Al3PAs2 [P3m1], using the Ga3PAs2 cell parameters / GFN1-xTB (tight binding) / second-order elastic constant C44 24.51 GPa / Voigt-Reuss-Hill Poisson ratio ν_VRH 0.233 / longitudinal sound velocity vl (polycrystalline) 5.066 km/s / polycrystalline transverse sound velocity 2.989 km/s / Debye temperature from elastic constants 344.4 K
AlBP2 [P3m1] / PET-MAD-S 1.6 (machine-learned potential) / second-order elastic constant C44 59.74 GPa
YLa5O9 [R3] / MACE-MPA-0 (machine-learned potential) / second-order elastic constant C44 56.61 GPa / Voigt-Reuss-Hill Poisson ratio ν_VRH 0.376 / longitudinal sound velocity vl (polycrystalline) 4.854 km/s / polycrystalline transverse sound velocity 2.166 km/s / Debye temperature from elastic constants 288.1 K
In2PAs [P3m1] / GFN1-xTB (tight binding) / second-order elastic constant C44 15.64 GPa / Voigt-Reuss-Hill Poisson ratio ν_VRH 0.360 / empirically estimated Vickers hardness 2.787 GPa / longitudinal sound velocity vl (polycrystalline) 4.068 km/s / polycrystalline transverse sound velocity 1.901 km/s / Debye temperature from elastic constants 211.7 K
Sr2AuCrO4 [P4/mmm] / PET-OMat-S (machine-learned potential) (remark: not the ground state) / second-order elastic constant C44 22.93 GPa
Ga5P4As [R3m] / GFN1-xTB (tight binding) / second-order elastic constant C44 33.40 GPa
PtSnS4 [P3m1] / PET-OMat-S+D3(BJ) (machine-learned potential) / second-order elastic constant C44 12.73 GPa / Voigt-Reuss-Hill Poisson ratio ν_VRH 0.251
HgY [Pm-3m] / DFT-r2SCAN / second-order elastic constant C44 41.29 GPa / Voigt-Reuss-Hill Poisson ratio ν_VRH 0.312 / longitudinal sound velocity vl (polycrystalline) 3.501 km/s / polycrystalline transverse sound velocity 1.828 km/s / Debye temperature from elastic constants 207.0 K
WS3 (tungsten trisulfide) [P4/nmm] / PET-MAD-S 1.6 (machine-learned potential) / second-order elastic constant C44 9.33 GPa / Voigt-Reuss-Hill Poisson ratio ν_VRH 0.272
AlGaCu2Te4 [I-4] / PET-OMat-S (machine-learned potential) / second-order elastic constant C44 30.68 GPa
MgLi7 [P-6m2] / MACE-MPA-0 (machine-learned potential) / second-order elastic constant C44 7.22 GPa
Ni4Au2Fe [R-3m] / MACE-MPA-0 (machine-learned potential) / second-order elastic constant C44 56.24 GPa
NbTaP2 [P-6m2] / PET-OMAD-S (machine-learned potential) / second-order elastic constant C44 94.12 GPa / Voigt-Reuss-Hill Poisson ratio ν_VRH 0.366 / longitudinal sound velocity vl (polycrystalline) 5.258 km/s / polycrystalline transverse sound velocity 2.419 km/s / Debye temperature from elastic constants 324.4 K
ZnCdMgTe3 [P3m1] / PET-OMAD-S+D3(BJ) (machine-learned potential) / second-order elastic constant C44 11.42 GPa
Sc3YAs4 [R-3m] / PET-OMAD-S (machine-learned potential) / second-order elastic constant C44 68.18 GPa / Voigt-Reuss-Hill Poisson ratio ν_VRH 0.243 / longitudinal sound velocity vl (polycrystalline) 5.388 km/s / polycrystalline transverse sound velocity 3.141 km/s / Debye temperature from elastic constants 377.2 K
ZrTiO4 [R-3m] / rigid-ion Morse (force field) / second-order elastic constant C44 226.3 GPa / Voigt-Reuss-Hill Poisson ratio ν_VRH 0.331 / longitudinal sound velocity vl (polycrystalline) 8.573 km/s / polycrystalline transverse sound velocity 4.305 km/s / Debye temperature from elastic constants 656.0 K
D023 hafnium trialuminide / PET-OMat-S (machine-learned potential) / second-order elastic constant C44 72.22 GPa / Voigt-Reuss-Hill Poisson ratio ν_VRH 0.226 / longitudinal sound velocity vl (polycrystalline) 5.597 km/s / polycrystalline transverse sound velocity 3.329 km/s / Debye temperature from elastic constants 425.4 K
IrCo3Si4 [R3] / MACE-MPA-0 (machine-learned potential) / second-order elastic constant C44 116.6 GPa / Voigt-Reuss-Hill Poisson ratio ν_VRH 0.301 / longitudinal sound velocity vl (polycrystalline) 6.823 km/s / polycrystalline transverse sound velocity 3.639 km/s / Debye temperature from elastic constants 536.8 K
Bi3Te2Se [P3m1] / GFN1-xTB (tight binding) / second-order elastic constant C44 27.14 GPa / Voigt-Reuss-Hill Poisson ratio ν_VRH 0.375
Ag3Hf [P63/mmc] / PET-OMat-S (machine-learned potential) / second-order elastic constant C44 29.89 GPa / Voigt-Reuss-Hill Poisson ratio ν_VRH 0.371 / longitudinal sound velocity vl (polycrystalline) 3.609 km/s / polycrystalline transverse sound velocity 1.635 km/s / Debye temperature from elastic constants 206.1 K
TiHfGe2 [R-3m] / PET-OMat-S (machine-learned potential) / second-order elastic constant C44 71.85 GPa / Voigt-Reuss-Hill Poisson ratio ν_VRH 0.357 / longitudinal sound velocity vl (polycrystalline) 4.284 km/s / polycrystalline transverse sound velocity 2.020 km/s / Debye temperature from elastic constants 254.6 K
Al2PAs [R3m] / GFN1-xTB (tight binding) / second-order elastic constant C44 29.42 GPa / Voigt-Reuss-Hill Poisson ratio ν_VRH 0.290 / empirically estimated Vickers hardness 5.071 GPa / longitudinal sound velocity vl (polycrystalline) 6.056 km/s / polycrystalline transverse sound velocity 3.295 km/s / Debye temperature from elastic constants 393.8 K
Ag [Fm-3m] / DFT-PBEsol / second-order elastic constant C44 53.24 GPa / Voigt-Reuss-Hill Poisson ratio ν_VRH 0.366 / longitudinal sound velocity vl (polycrystalline) 3.916 km/s / polycrystalline transverse sound velocity 1.800 km/s / Debye temperature from elastic constants 236.6 K [lab value: C44 46.1 GPa (single crystal), Poisson's ratio 0.354 (isotropic-solid value), longitudinal speed of sound 3650 m/s (298 K), transverse speed of sound 1.61 km/s (polycrystal, 295 K), Debye temperature 225 K (bulk)]
CaCo2PAs [I4mm] / MACE-MPA-0 (machine-learned potential) (remark: doubtful: it relaxed to a cell whose proportions differ from the given one's by over 8%) / second-order elastic constant C44 29.30 GPa / Voigt-Reuss-Hill Poisson ratio ν_VRH 0.299 / longitudinal sound velocity vl (polycrystalline) 4.216 km/s / polycrystalline transverse sound velocity 2.258 km/s / Debye temperature from elastic constants 297.7 K